Simulation summary

Calculations on Co9H in R-3m with r²SCAN yield a total magnetic moment per atom of 1.61 μ_B/atom. With r2SCAN+U, we obtain for CrNaK2O4 in I-4, no. 82 a total magnetic moment per atom of 0.00 μ_B/atom. With r²SCAN, we obtain for InCuLa2O6 in P21/c, no. 14 a total magnetic moment per atom of 0.00 μ_B/atom. Calculations on IrSbP in P21/c, no. 14 with r2SCAN+rVV10 yield a total magnetic moment per atom of 0.00 μ_B/atom. With PBE, we obtain for Ta3Hf2FeO12 in I-4m2, no. 119 a total magnetic moment per atom of 0.22 μ_B/atom. Calculations on VTaSr2O6 in Fm-3m, no. 225 with r²SCAN yield a total magnetic moment per atom of 0.00 μ_B/atom. Calculations on InBa2AgTe4 in I-42m, no. 121 with r²SCAN yield a total magnetic moment per atom of 0.00 μ_B/atom. With r²SCAN, we obtain for neodymium oxyhydride (NdHO) in Pnma, no. 62 (remark: 4f moments left out) a total magnetic moment per atom of 0.00 μ_B/atom. Calculations on MgSO3·5H2O in Cm, no. 8 with r2SCAN+rVV10 yield a total magnetic moment per atom of 0.00 μ_B/atom. Calculations on Nb3Sr2O9 in P4/mmm, no. 123 with r²SCAN yield a total magnetic moment per atom of 0.00 μ_B/atom. With r²SCAN, we obtain for CuFrF3 in C2/c, no. 15 (remark: the magnetic order is undecided) a total magnetic moment per atom of 0.20 μ_B/atom. Calculations on SnMnS3 in R3c, no. 161 with r²SCAN yield a total magnetic moment per atom of 0.00 μ_B/atom. With r²SCAN, we obtain for BiKSI2 in P21/m, no. 11 a total magnetic moment per atom of 0.00 μ_B/atom. Calculations on LiZr2P2N in P-3m1 with r²SCAN yield a total magnetic moment per atom of 0.00 μ_B/atom. Experiment gives Sr2FeMoO6 (I4/m) a saturation moment per atom of 0.38 μB (B-site ordered tetragonal double perovskite, ceramic, 5 K, SQUID magnetometry). Calculations on tetragonal SFMO in I4/m, no. 87 with r²SCAN yield a total magnetic moment per atom of 0.40 μ_B/atom. With PBE, we obtain for Ti3Nb4Co6 in R-3m a total magnetic moment per atom of 0.00 μ_B/atom. With r²SCAN, we obtain for CaY3Co2N6 in Cm a total magnetic moment per atom of 0.00 μ_B/atom. Calculations on NiCuCl4 in I-4, no. 82 with r²SCAN yield a total magnetic moment per atom of 0.50 μ_B/atom. Calculations on monoclinic MnLi2O3 with PBE+U (remark: the magnetic order is undecided) yield a total magnetic moment per atom of 0.50 μ_B/atom. With PBE, we obtain for Sr3BrF5 in Cmcm, no. 63 a total magnetic moment per atom of 0.00 μ_B/atom. With r²SCAN, we obtain for tulameenite (CuPt2Fe) a total magnetic moment per atom of 0.00 μ_B/atom. With r²SCAN, we obtain for Eu2Rh3IrAs4 in P-4m2 a total magnetic moment per atom of 0.00 μ_B/atom. With r²SCAN, we obtain for ReNb in Fd-3m, no. 227 a total magnetic moment per atom of 0.00 μ_B/atom. Calculations on Mn6P2N in C2/m, no. 12 with PBEsol yield a total magnetic moment per atom of 0.00 μ_B/atom.